Simulation summary

ScNbO4 (Cmmm) by HSEsol => theoretical smallest direct gap 3.598 eV [experimental value: ScNbO4 (monoclinic wolframite-type, P2/c): band gap = 4.8 eV (powder, UV-vis diffuse reflectance)]
HfV₃O₈ (Pmmm, orthorhombic) by SevenNet-l3i5 (machine-learned potential) => shear modulus (Hill average) 90.18 GPa, Young's modulus (Hill average) 240.1 GPa
ordered Cd₀.₅Hg₀.₅S₀.₅Se₀.₅ (P3m1, trigonal) by RPBE => shear modulus (Hill average) 13.51 GPa, Young's modulus (Hill average) 36.54 GPa, elastic constant C11 60.89 GPa, elastic constant C12 34.91 GPa, elastic constant C13 28.09 GPa, elastic constant C33 68.47 GPa
Zr2AlC MAX phase (P63/mmc), at 3 GPa by MACE-MPA-0 (machine-learned potential) => volume 17 Å³ per atom
Sr5V3Ni2O15 (P-3m1) by r²SCAN => net magnetic moment 0.1 μB per atom
YGa₂AlP₄ (Pm, monoclinic) by MACE-MPA-0 (machine-learned potential) => lowest optical phonon at the zone centre (negative if imaginary) 17.22 cm⁻¹
β-Si₃N₄ (P6₃/m, hexagonal), ε_biax = +3.6% in the (0001) plane by GGA-PBEsol => lattice constant a 7.902 Å, lattice constant c 2.875 Å, density 2.997 g/cm³, mean distance to the nearest neighbour 1.761 Å, shortest distance from N to its first shell of neighbours 1.758 Å, longest distance from N to its first shell of neighbours 1.788 Å [experimental value: unstrained Si3N4 (β, P63/m): a = 7.608, c = 2.911 Å, density = 3.2 g/cm³ (whisker)]
ordered Ge₀.₅Si₀.₅O₂ (Cmmm, orthorhombic), +1% [100] uniaxial strain by GW (G0W0@PBE) => theoretical band gap 5.0 eV